First-principles data

1. Ag$_{2}$HgGeS$_{2}$Se$_{2}$ [Fmm2]: PET-OMAD-S (machine-learned potential) volume per atom 24.1 Å³/atom
2. CaTi$_{2}$O$_{5}$ [C2]: HSE06 (remark: doubtful: the cell isn't fully relaxed) volume per atom 11.8 Å³/atom
3. NaBiHf$_{2}$O$_{6}$ [Imm2]: r2SCAN volume per atom 13.2 Å³/atom
4. Na$_{2}$Pd$_{3}$Se$_{4}$ [Fmmm]: PBEsol volume per atom 22.1 Å³/atom
5. KReCl$_{6}$ [R-3]: r2SCAN volume per atom 26.3 Å³/atom
6. Pb4ZnS3Se2 [I4mm]: r2SCAN volume per atom 26.3 Å³/atom
7. Al$_{3}$P$_{2}$As [P-4m2]: GFN1-xTB (tight binding) volume per atom 21.5 Å³/atom
8. Ga5P3Sb2 [I-4m2]: PBEsol volume per atom 23.2 Å³/atom
9. Mg$_{4}$P$_{6}$As$_{12}$S [I-43m]: HSE06 volume per atom 25.9 Å³/atom
10. MgY$_{2}$ScN [P4/mmm]: HSE06 volume per atom 21.5 Å³/atom
11. HfZr$_{2}$RuN$_{4}$ [I4/mmm]: PBEsol volume per atom 11.3 Å³/atom
12. NiRh2Ga3 [P4/mmm]: PBEsol volume per atom 12.9 Å³/atom
13. LiCa$_{2}$NS [P4/mmm]: PBEsol+D3 volume per atom 16.9 Å³/atom
14. SrO [P4$_{2}$/mnm]: SevenNet-0 (machine-learned potential) volume per atom 23.2 Å³/atom [observed: SrO (Fm-3m): volume = 17.19 Å³/atom (298 K, diffraction)]
15. Rb$_{2}$TiCl$_{4}$Br$_{2}$ [I4/mmm]: r2SCAN volume per atom 29.6 Å³/atom
16. Cr$_{8}$MgGa [P-1]: MACE-MPA-0 (machine-learned potential) volume per atom 12.7 Å³/atom
17. Zr4CN3 [R-3m], at 9 GPa: HSE06 volume per atom 11.8 Å³/atom
18. PdAgO$_{2}$ [Pmmm], +1% equibiaxial strain in (001): rev-vdW-DF2 volume per atom 13.9 Å³/atom
19. TaIr$_{2}$Cu [Immm]: r2SCAN volume per atom 14.4 Å³/atom
20. Nb2AuC [R-3m]: LDA volume per atom 14.4 Å³/atom
21. Sc3AlO [Pm-3m]: PBEsol volume per atom 16.4 Å³/atom
22. Ga$_{3}$AlAsBi$_{3}$ [Pmm2]: vdW-DF3-opt2 volume per atom 29.9 Å³/atom
23. Ag$_{2}$TaAsO$_{6}$ [P-1]: SevenNet-l3i5 (machine-learned potential) volume per atom 15.3 Å³/atom
24. Ga$_{4}$Al$_{4}$TeSe$_{7}$ [P3m1], -1% uniaxial strain parallel to [11-20]: rVV10 volume per atom 26.2 Å³/atom
25. LiTe [P-1]: HSE06 volume per atom 27.6 Å³/atom
26. ScTiP$_{2}$ [R-3m], at 5 GPa: PBEsol volume per atom 15.8 Å³/atom
27. LaTeF [R-3m]: SevenNet-0 (machine-learned potential) volume per atom 28.5 Å³/atom
28. TiCuB [P-3m1]: r2SCAN+rVV10 volume per atom 11.4 Å³/atom
29. SrCaAu$_{2}$Zn$_{2}$ [P-3m1]: PBEsol volume per atom 22.6 Å³/atom
30. Mg$_{3}$ZnZr$_{4}$Rh$_{4}$ [I4mm]: r2SCAN volume per atom 17.6 Å³/atom
31. ZnGa$_{2}$GeN$_{4}$ [I-42m]: r2SCAN volume per atom 11.4 Å³/atom
32. NbAl$_{2}$ [P6/mmm]: vdW-DF3-opt2 volume per atom 16.2 Å³/atom